crystal & symmetry & case & method & result & lab value \\
\hline
ZnGePSb & Cc, No. 9 & - & MACE-MPA-0 (machine-learned potential) & Hill shear modulus 25.94 GPa; Young's modulus (Voigt–Reuss–Hill average) 68.14 GPa; Γ-point frequency of the computational cell's topmost phonon branch 318.9 cm-1; VRH Poisson's ratio 0.313; longitudinal sound velocity v$_l$ (polycrystalline) 4.389 km/s; polycrystalline transverse sound velocity 2.289 km/s & - \\
wolframite-type MgMoO$_4$ & - & - & HSE & computed E$_g$ 3.9 eV & MgMoO4 (C2/m): band gap 4.97 eV (single crystal, optical absorption edge) \\
ordered KSn$_{0.5}$Ge$_{0.5}$As$_{0.5}$Sb$_{0.25}$P$_{0.25}$ & Cm, No. 8 & SL with (m, n) = (1, 1) & SevenNet-l3i5 (machine-learned potential) & atomic volume 31 Å³/atom & - \\
MnPtSe2S2 & P21/m & 2 + 2 superlattice & PBEsol+DMFT & maximum long-time d-shell magnetic moment in the paramagnetic phase 3.343 Bohr magnetons; largest instantaneous d-shell magnetic moment 3.557 Bohr magnetons & - \\